Computed values

| compound | symmetry | system | functional | remark | result | measured |
|---|---|---|---|---|---|---|
| Al3Re5 | #129 | - | Meep, on r2SCAN | - | wire-grid extinction ratio at 248 nm 34.0 dB; wire-grid transmittance at 248 nm 50 % | - |
| Cu3Zn (221) | #221 | - | r2SCAN | - | work function 4.57 eV | - |
| ditungsten boride (211) | #140 | - | r2SCAN | - | surface energy 3.28 J/m2 | - |
| AuAlO2 | R-3m | - | HSE06 | - | theoretical band gap 1.83 eV | - |
| LiNaS3ScSeY (10-14) | #160 | - | r2SCAN | - | surface energy 0.61 J/m2 | - |
| SiO2 | C2/c | - | PBEsol | - | shear modulus 42 GPa; Young's modulus 100 GPa | SiO2 (amorphous): Young's modulus 69 GPa (298 K); SiO2 (amorphous, vitreous): shear modulus 31 GPa (298 K) |
| AlZn3 | #123 | - | r2SCAN | - | bulk modulus 89 GPa | - |
| BaBiTl | #156 | - | HSE06 | - | theoretical band gap 0.80 eV | - |
| GaSe | P-3m1 | - | HSE06+D3 | - | theoretical band gap 1.57 eV | GaSe (phase not stated): band gap 2.02 eV (298 K) |
| Ga2N4SiZn | #121 | temperature: 300, grain: 20 | r2SCAN | - | lattice thermal conductivity along c at 300 K by the Boltzmann equation in r2SCAN 73.66 W/(m K) | - |
| GaN2Ti4 | #63 | - | anisotropic Eliashberg theory in r2SCAN | - | superconducting temperature by anisotropic Eliashberg theory in r2SCAN 0.0 K | - |
| tetragonal inverse spinel zinc germanate | - | - | HSE06 | - | theoretical band gap 3.74 eV | Zn2GeO4 (R-3): band gap 4.4 eV (powder, diffuse reflectance) |
| ScTiN2 | P4/nmm | - | r2SCAN+rVV10 | - | shear modulus 192 GPa; Young's modulus 458 GPa | - |
| NaCu3Hf2O6 | C2/m | (100) surface | r2SCAN | - | ionization energy 4.92 eV | - |
| Ba2YGa | Cmcm | - | r2SCAN, from the Fermi surface | - | mean plasma frequency 1.48 eV | - |
| AgB3Re2 | #164 | - | Meep, on r2SCAN+rVV10 | - | contrast of the mask's dense lines 95.4 %; mask's difference in best focus between two pitches 6.2 nm | - |
| Na2NbO4Ta | #164 | temperature: 300 | r2SCAN | - | lattice thermal conductivity along c at 300 K by the Boltzmann equation in r2SCAN 3.46 W/(m K) | - |
| Be5N6Si2 | #5 | - | HSE06 | - | energy of formation -1.21 eV/atom | - |
| Al2BiLaO6 | #146 | - | r2SCANh | - | net moment 0.00 μB/atom | - |
| MgNiO3 | #148 | - | r2SCAN | - | bulk modulus 187 GPa | - |
| Cs2Sn2Zn3 (100) | #199 | - | r2SCAN | - | ionization energy 2.45 eV | - |
| samarium vanadate | #14 | - | r2SCAN+U | 4f levels left out | theoretical band gap 3.83 eV | - |
| Cs2GeICl3 | Pnma | - | r2SCAN+rVV10 | - | density 3.65 g/cm³; energy above competing phases 15 meV/atom; cohesive energy 3.22 eV/atom | - |
| AsIZn2 (012) | #33 | - | r2SCAN | - | surface energy 0.40 J/m2 | - |